Cd₃TeS₂ (Fdd2, #43) | r2SCAN+rVV10 | volume 27.9 Å³ per atom
V3Te4 (C2/m) | r2SCAN meta-GGA | volume 24.5 Å³ per atom [lab value: volume 22.29 Å³/atom (diffraction)]
WₓHf₁₋ₓSe₂ (x = 0.95) (P6₃/mmc, #194), random solid solution | r2SCAN+rVV10 | volume 20.8 Å³ per atom
Nb₂Ga₀.₂₅Sn₀.₇₅C (P6₃/mmc, #194), random solid solution | r2SCAN meta-GGA | volume 15.5 Å³ per atom
NdRh2B2C (I4/mmm) | r2SCAN meta-GGA | volume 12.7 Å³ per atom
CaCdSn₂Se₄ (P2/m, #10) | r2SCAN+rVV10 | volume 25.8 Å³ per atom
Ca₂LaN₂ (R-3m, #166) | r2SCAN+rVV10 | volume 22.0 Å³ per atom
Ba₃YIr₂O₉ (P6₃/mmc, #194) | r2SCAN meta-GGA | volume 14.5 Å³ per atom [lab value: volume 14.62 Å³/atom (diffraction)]
ZrTa₃C₄ (I4/mmm, #139) | r2SCAN meta-GGA | volume 11.5 Å³ per atom
Sr14Sn3As12 (R3) | r2SCAN+rVV10 | volume 29.3 Å³ per atom
Pb0.622Ge0.378Se (Fm-3m), random alloy | r2SCAN+rVV10 (remark: The cell didn't keep the structure that is given, since the atoms of one kind of site moved 0.12 Å together, so its values are those of a distorted form) | volume 27.2 Å³ per atom
CdSi(As₁₋ₓPₓ)₂ (x = 0.25) (I-42d, #122), random solid solution | r2SCAN meta-GGA | volume 23.2 Å³ per atom